Computed values

According to GFN1-xTB (tight binding), wurtzite CuCl in P63mc (+1.6% uniaxial strain along [1-100]) has an average volume per atom of 21.0 Å3/atom. Measurements on unstrained CuCl (P63mc) find a volume of 21.25 Å³/atom (diffraction).